Compound & Space group & Case & experiment & Method & Remark & Result \\
\hline
CsBaCO$_{3}$F & No. 187 & - & - & r2SCAN & - & formation energy from the elements -2.6 eV atom⁻¹ \\
ordered Mg$_{0.75}$Zn$_{0.25}$O & No. 221 & -4.5% [111] uniaxial strain, lateral dimensions fixed & - & r2SCANh & - & calculated lowest direct band-gap energy E$_{dir}$ 5.387 eV \\
intermetallic BaAu$_{2}$In$_{2}$ & No. 139 & - & - & SOGGA & without LO-TO splitting & highest phonon wavenumber at q = 0 (without LO–TO splitting) 143 cm^-1 \\
TlAlNAs & No. 160 & - & - & PBEsol & - & electronic density of states near the Fermi level (within about 0.2 eV) 0.253 states/eV per atom \\
RbNaBe$_{2}$P$_{2}$ (rubidium sodium beryllium phosphide) & No. 99 & - & - & MS1 & - & electron effective mass 0.32 m_e \\
intermetallic LaCoAl$_{5}$ & No. 123 & under 3 GPa pressure & - & MACE-MPA-0 (machine-learned potential) & - & lowest q = 0 optical phonon frequency ν$_{opt}$ (minus sign if imaginary) 121.9 cm^-1 \\
Cu$_{2}$GaBSe$_{4}$ & No. 82 & - & - & HLE16 & - & electron effective mass 0.20 m_e \\
rammelsbergite (NiAs$_{2}$) & No. 58 & - & volume = 16.29 Å³/atom (diffraction) & mBEEF & - & volume per atom 16 Å³ per atom \\
Zr4CoPd & P4/mmm & - & - & rev-vdW-DF2 & - & magnetic moment per atom 0.1 μB per atom \\
AgGa2Zn5 & I4/mmm & - & - & PET-MAD-S 1.6 (machine-learned potential) & - & lowest q = 0 optical phonon frequency ν$_{opt}$ (minus sign if imaginary) 73.12 cm^-1 \\
rhombohedral graphite (C) & - & under 4.5 GPa pressure & - & GFN1-xTB (tight binding) & - & lowest q = 0 optical phonon frequency ν$_{opt}$ (minus sign if imaginary) 752.7 cm^-1 \\
Sr2IrPtC2 & Pmmm & - & - & HISS & - & calculated energy band gap 0.0 eV \\
AuCuIn$_{2}$O$_{4}$ (gold copper indium oxide) & No. 187 & under 4 GPa pressure & - & PBEsol & without LO-TO splitting & highest phonon wavenumber at q = 0 (without LO–TO splitting) 715 cm^-1 \\
LiC$_{2}$O$_{2}$ & No. 12 & +2% (010) biaxial strain & - & HSE06 & - & calculated energy band gap 3.8 eV \\
PbSi$_{4}$C$_{5}$ & No. 82 & - & - & PBEsol & - & bulk modulus B 194 GPa \\
BaCO3 & Imm2 & - & BaCO3 (Pnma): volume = 15.22 Å³/atom (diffraction) & MACE-MPA-0 (machine-learned potential) & - & volume per atom 17 Å³ per atom \\